With GFN1-xTB (tight binding), we obtain for wurtzite indium arsenide (+1.6% [0001] uniaxial strain) a volume of 28.3 Å³/atom. In the lab, unstrained InAs (F-43m) shows a volume of 27.79 Å³/atom (diffraction). With hybrid DFT (HSE06), we obtain for Al6RhNi3Nb2 (I4mm, #107) (external pressure of 20 GPa) a calculated band gap of 0.00 eV. Calculations on Ga2PtLi (Fm-3m, #225) with DFT (LDA) yield a volume of 13.6 Å³/atom. Measurements on it find a volume of 13.87 Å³/atom (diffraction). With DFT (LDA), we obtain for ZrAg3NaTe4 (P-43m, #215) a volume of 30.4 Å³/atom. With PET-OMAD-S (machine-learned potential), we obtain for YSc2N3 (Immm, #71) (remark: without LO-TO splitting) a top optical phonon of 552 cm-1. With DFT-PBEsol, we obtain for Ta2Nb2CN3 (P3m1, #156) (in the unit cell of Nb2Mo2CN3) a calculated band gap of 0.00 eV. Calculations on MgAs4O8 (P-1) with r²SCAN+D3(BJ)-ATM (remark: doubtful) yield a hole mass (harmonic mean over directions) of 1.526 m_e. Calculations on Al2Sc3N5 (C2/m, #12) with PET-MAD-S 1.6 (machine-learned potential) (remark: without LO-TO splitting) yield a top optical phonon of 709 cm-1. Calculations on PtSnS2Se2 (C2/m, #12) with PET-MAD-S 1.6+D3(BJ) (machine-learned potential) yield a bulk modulus of 42 GPa. With HISS, we obtain for BaScLiSSe2 (Cmcm) (+2% biaxial strain in the (100) plane) a volume of 24.0 Å³/atom. With DFT (r2SCAN), we obtain for BaPdZnGa (R3m) a resistivity from phonons at 300 K (in the basal plane) of 26.67 μΩ cm, a resistivity from phonons at 300 K (along c) of 175.6 μΩ cm, an electron-phonon coupling constant λ of 0.700 and an electrons' mean free path at 300 K of 4.370 nm. With DFT (r2SCAN), we obtain for potassium aluminate (KAlO2) (P6_3/mmc, #194) a calculated band gap of 5.35 eV. Calculations on Ba4Pt (Pm-3m) with WC yield a density of states within about 0.2 eV of the Fermi level of 0.765 states/eV per atom. With PET-MAD-S 1.6 (machine-learned potential), we obtain for Na4Rb3CsSe2Te2 (I4mm, #107) a shear modulus (Hill average) of 10.42 GPa, a Young's modulus (Hill average) of 26.40 GPa, a highest zone-centre vibration of the computed cell of 209.7 cm⁻¹, an energy of mixing from Rb2Na2SeTe and Cs2Na2SeTe in the P4mm structure of 1.184 meV/atom, a Poisson's ratio (Hill average) of 0.267 and a longitudinal speed of sound in a polycrystal of 3.028 km/s. Calculations on Al4ScP5 (I-4, #82) (in the unit cell of ScAl4As5) with DFT (r2SCAN) (remark: without LO-TO splitting) yield a top optical phonon of 366 cm-1. Calculations on CdMnS2 (Pmm2) with DFT-PBEsol (remark: not the ground state; without LO-TO splitting) yield a top optical phonon of 305 cm-1.